Simulation summary

In experiments on Tm2ZnS4 (Pnma), the volume is 23.21 Å³/atom (diffraction). With BEEF-vdW, we obtain for olivine Tm₂ZnS₄ a volume of 23.6 Å³ per atom.

Measurements on NaGe3P3 (Pmc21) find a volume of 22.51 Å³/atom (93 K, diffraction). Calculations on NaGe₃P₃ (Pmc2₁) with optB86b-vdW yield a volume of 22.5 Å³ per atom.

Experiment gives Mg2SiO4 (Pnma) a volume of 10.37 Å³/atom (diffraction). Calculations on forsterite (magnesium orthosilicate) (Pnma) with BEEF-vdW yield a volume of 10.8 Å³ per atom.

Measurements on AlO(OH) (Pnma) find a volume of 7.38 Å³/atom (diffraction). Calculations on α-aluminum oxyhydroxide with r2SCAN+rVV10 yield a volume of 7.3 Å³ per atom.

Measurements on NaBrO3 (P213) find a volume of 15.09 Å³/atom (diffraction). Calculations on sodium bromate (P2₁3) with r2SCAN+D4 yield a volume of 14.6 Å³ per atom.

When GeTe (Fm-3m) is measured, the volume is 27.16 Å³/atom (diffraction). Calculations on alpha-germanium telluride with DFT-r2SCAN yield a volume of 28.0 Å³ per atom.

With PBE0, we obtain for BaLa₂In₂S₇ (Pbam) a volume of 24.7 Å³ per atom.

Experimentally, LaAuSb2 (P4/nmm) has a volume of 25.66 Å³/atom (diffraction). With MS2, we obtain for LaAuSb2 (P4/nmm) a volume of 25.6 Å³ per atom.

Experiment gives Fe3Pt (Pm-3m) a volume of 14.49 Å³/atom (diffraction). With r2SCAN+rVV10, we obtain for L12 Fe3Pt (Pm-3m) a volume of 13.0 Å³ per atom.

In experiments on ScPO4 (I41/amd), the volume is 10.50 Å³/atom (diffraction). With DFT (LDA), we obtain for zircon-type scandium phosphate (I4₁/amd) a volume of 10.1 Å³ per atom.

In the lab, CuInSe2 (I-42d) shows a volume of 24.30 Å³/atom (293 K, diffraction). With DFT-PBE, we obtain for chalcopyrite copper indium diselenide a volume of 25.4 Å³ per atom.

Calculations on LaPt (Cmcm) with DFT-PBEsol yield a volume of 24.3 Å³ per atom.

Measurements on PrAs (Fm-3m) find a volume of 26.96 Å³/atom (diffraction). With DFT-r2SCAN, we obtain for NaCl-type praseodymium arsenide a volume of 28.3 Å³ per atom.

As measured, PtSb2 (Pa-3) has a volume of 22.28 Å³/atom (diffraction). With BEEF-vdW, we obtain for geversite (platinum diantimonide) a volume of 24.1 Å³ per atom.

In experiments on ZrAl3 (I4/mmm), the volume is 17.34 Å³/atom (diffraction). Calculations on tetragonal zirconium trialuminide with DFT-PBEsol yield a volume of 17.1 Å³ per atom.

Calculations on Heusler Pd₂ZrSn with PET-OMATPES (a learned potential that was trained on r2SCAN), at its own relaxed structure and not DFT's yield a volume of 18.0 Å³ per atom.

With AM05, we obtain for Pd₂In₃ (P3̄m1) a volume of 19.6 Å³ per atom.

Experiment gives LaCuOS (P4/nmm) a volume of 17.00 Å³/atom (diffraction). With optB88-vdW, we obtain for lanthanum copper oxysulfide (P4/nmm) a volume of 17.0 Å³ per atom.

Experiment gives AlBr3 (P21/c) a volume of 33.86 Å³/atom (diffraction). Calculations on aluminum bromide (P2₁/c) with SCAN yield a volume of 34.2 Å³ per atom.

Calculations on HfAu₂ (I4/mmm) with BEEF-vdW yield a volume of 19.0 Å³ per atom.

Experimentally, Ba6Al4(B6O13)(B6O14)(BO3)2 (P-1) has a volume of 12.44 Å³/atom (290 K, diffraction). With r2SCAN0, we obtain for Ba₆Al₄(B₆O₁₃)(B₆O₁₄)(BO₃)₂ (P1̄) a volume of 12.4 Å³ per atom.

In the lab, Nb3Ir (Pm-3n) shows a volume of 16.89 Å³/atom (diffraction). Calculations on Nb₃Ir (Pm3̄n) with r2SCANh yield a volume of 17.0 Å³ per atom.

Calculations on Li₃NiCoMnO₆ (C2) with RPBE yield a volume of 8.9 Å³ per atom.

As measured, ZnTe (F-43m) has a volume of 28.08 Å³/atom (diffraction). With DFT (LDA), we obtain for zinc telluride (F4̄3m) a volume of 26.9 Å³ per atom.